First-principles data

Q: What does MACE-MPA-0 (machine-learned potential) give for Cd2 Hf1 O6 Ti1 (R3, No. 146) (remark: without LO-TO splitting)?
A: The highest zone-center phonon is 680 cm-1.

Task: estimate the GGA-PBE result for calcite-type CdCO3 (remark: without LO-TO splitting).
Answer: highest zone-center phonon 1354 cm-1
In the lab, it shows a highest zone-centre phonon of 1393 cm⁻¹ (powder, Raman at ambient conditions).

Task: estimate the GFN1-xTB (tight binding) result for B3 Ga1 N3 P1 (Pmm2, No. 25) (remark: without LO-TO splitting).
Answer: highest zone-center phonon 1230 cm-1

Q: What does GGA-PBEsol give for greenockite (CdS) (uniaxial [11-20] strain of +3%) (remark: without LO-TO splitting)?
A: The highest zone-center phonon is 295 cm-1.
Experimentally, CdS (F-43m) has a highest zone-centre phonon of 246 cm⁻¹ (film, 4.1 nm, 100 K, in situ resonant Raman).

Q: What does GGA-PBE give for CsCl-type ZrRu (biaxially strained by +2.4% in the (001) plane, cell otherwise fixed) (remark: without LO-TO splitting)?
A: The highest zone-center phonon is 165 cm-1.

Task: estimate the GGA-PBEsol result for defect chalcopyrite HgGa2S4 (I-4) (+0.5% biaxial strain in the (001) plane) (remark: without LO-TO splitting).
Answer: highest zone-center phonon 357 cm-1

Task: estimate the GFN1-xTB (tight binding) result for zinc-blende InP (F-43m) (+0.5% biaxial strain in the (001) plane) (remark: without LO-TO splitting).
Answer: highest zone-center phonon 331 cm-1
As measured, unstrained InP (zinc blende (B3), F-43m) has a highest zone-centre phonon of 306.9 cm⁻¹ (confocal micro-Raman).

Q: What does GGA-PBE give for cubic perovskite PbMoO3 (Pm-3m) (at 6 GPa) (remark: without LO-TO splitting)?
A: The highest zone-center phonon is 591 cm-1.

Q: What does PET-MAD-S 1.6 (machine-learned potential) give for B2 TiRu (remark: without LO-TO splitting)?
A: The highest zone-center phonon is 218 cm-1.

Q: What does LDA give for Ta3Mo (P4/mmm) (-0.75% biaxial strain in the (001) plane) (remark: without LO-TO splitting)?
A: The highest zone-center phonon is 207 cm-1.

Q: What does GGA-PBEsol give for Ge1 Si1 (P3m1, No. 156) (-1% biaxial strain parallel to (10-10)) (remark: without LO-TO splitting)?
A: The highest zone-center phonon is 484 cm-1.
In experiments on Si0.5Ge0.5 (diamond-type random alloy, Fd-3m), the highest zone-centre phonon is 490 cm⁻¹ (film, 300 K, Raman scattering).

Q: What does MACE-MPA-0 (machine-learned potential) give for rock-salt InN (Fm-3m) (+0.8% biaxial strain in the (001) plane) (remark: without LO-TO splitting)?
A: The highest zone-center phonon is 242 cm-1.
In experiments on InN (F-43m), the highest zone-centre phonon is 457 cm⁻¹ (film, Raman scattering).